DFT results

Within DFT (PBEsol), Hf3Cu2AgS8 in R-3m is found to have an average volume per atom of 19.4 Å³ per atom.

AgC2N3 in Pnma (+1.5% biaxial strain in the (001) plane) was studied in r2SCAN meta-GGA, where its average volume per atom equals 14.7 Å³ per atom. When unstrained AgC2N3 (Pnma) is measured, the volume is 14.53 Å³/atom (diffraction).

VFe5 in Cmmm was studied in r2SCAN meta-GGA (remark: doubtful), where its average volume per atom equals 11.9 Å³ per atom.

L10 CoNi (started as P4/mmm) was studied in DFT (PBEsol), where its average volume per atom equals 10.4 Å³ per atom.

BeZrIrAl in F-43m was studied in DFT (PBEsol), where its average volume per atom equals 14.7 Å³ per atom.

Mg2BeZn2Te5 in I-4m2 (-2.4% uniaxial strain along [110]) was studied in PET-OMAD-S (machine-learned potential), where its average volume per atom equals 28.5 Å³ per atom.

VTe2 in P6_3mc was studied in BEEF-vdW (remark: doubtful), where its average volume per atom equals 27.5 Å³ per atom. As measured, VTe2 (C2/m) has a volume of 24.47 Å³/atom (diffraction).

Within r2SCAN meta-GGA, MnCoP in P-62m is found to have an average volume per atom of 11.3 Å³ per atom. In experiments on MnCoP (Pnma), the volume is 11.64 Å³/atom (diffraction).

Within HSE06+D3, C6Br4O6Ru2 in C2/m is found to have an average volume per atom of 20.3 Å³ per atom.

Within r2SCAN+D3(BJ), stibnite Sb2S3 in Pnma (+0.75% biaxial strain in the (100) plane) is found to have an average volume per atom of 24.7 Å³ per atom. In experiments on unstrained Sb2S3 (Pnma), the volume is 24.16 Å³/atom (diffraction).

Ga2Al2NP3 in P3m1 (-1.5% uniaxial strain along [0001]) was studied in MACE-MPA-0 (machine-learned potential), where its average volume per atom equals 18.1 Å³ per atom.

GaSnBi2 in Fm-3m was studied in SevenNet-l3i5 (machine-learned potential), where its average volume per atom equals 28.0 Å³ per atom.